Calculated properties

metacinnabar (mercury sulfide) by PBE+D4 => V/N 26.0 A^3/atom [experiment: volume 25.05 Å³/atom (diffraction)]